Within HSEsol, CdBePN3 (Cc) is found to have a magnetic moment per atom of 0.00 Bohr magnetons per atom. Experiment gives BaSe (Fm-3m) a smallest direct gap of 3.66 eV (NaCl type, single crystal, 2 K, direct gap at X point). Within HSE, rock-salt barium selenide (Fm-3m, cubic) is found to have a calculated direct band gap of 3.04 eV. TiZrLi4O6 (C2, monoclinic) (gap: G0W0, wavelength: 589, thickness: 500) was studied in r²SCAN, where its calculated Kane energy EP of the lowest direct interband transition equals 0.06 eV. Within r²SCAN+rVV10, TaKN2 (I-42d, tetragonal) is found to have a shear modulus of elasticity of 28 GPa and a Young modulus of 74 GPa. Eu2Ni3Ir (P63/mmc) was studied in r²SCAN, where its ρ_calc equals 11.30 g/cm³, its decomposition energy (negative if stable) equals 6 meV per atom, its energy of cohesion equals 4.50 eV per atom and its density of states at the Fermi energy equals 1.10 per eV per atom. delafossite silver aluminate (R-3m, rhombohedral) was studied in HSE, where its calculated direct band gap equals 4.15 eV. Within r²SCAN, ZnAu2Ce2Ge (Pmc21, orthorhombic) is found to have a maximum on-site magnetic moment of 1.01 μB, a saturation magnetization of 0.19 T, a magnitude of the spin polarisation of the Fermi-level density of states of 20 % and a min(E_non-FM) − EFM of 6 meV per magnetic atom. calcite-type GaBO3 (R-3c) was studied in G0W0 from r²SCAN, before the exciton, where its calculated G₀W₀ quasiparticle gap (excitonic effects neglected) equals 7.27 eV. PtPd2Cs6 (Cmcm, orthorhombic) was studied in GGA-PBE, where its enthalpy of formation equals 0.07 eV per atom. When PbPd3 (Pm-3m) is measured, the formation enthalpy is -118.4 kJ/mol (high-temperature direct synthesis calorimetry). Within r²SCAN, Cu3Au-type PbPd3 is found to have an enthalpy of formation of -0.31 eV per atom. LaIrAs (I41md) (compare: mixture) was studied in LDA against the same mixture, where its LDA decomposition energy (compound minus competing-phase mixture) equals 10 meV per atom. Within r²SCAN, Sr2Co2O5 (P21) is found to have a magnetic moment per atom of 0.00 Bohr magnetons per atom. Within r²SCAN+U+rVV10, TiCuBr4 (P21, monoclinic) is found to have an enthalpy of formation of -1.02 eV per atom. InAuPdGd (F-43m, cubic) was studied in r²SCAN, where its bulk modulus B0 equals 103 GPa. Within HSE, Cu2CaS2 (P-3m1, trigonal) is found to have a calculated direct band gap of 2.48 eV. Within r²SCAN+rVV10, PbTl2O2 (Pnma, orthorhombic) is found to have a magnetic moment per atom of 0.00 Bohr magnetons per atom.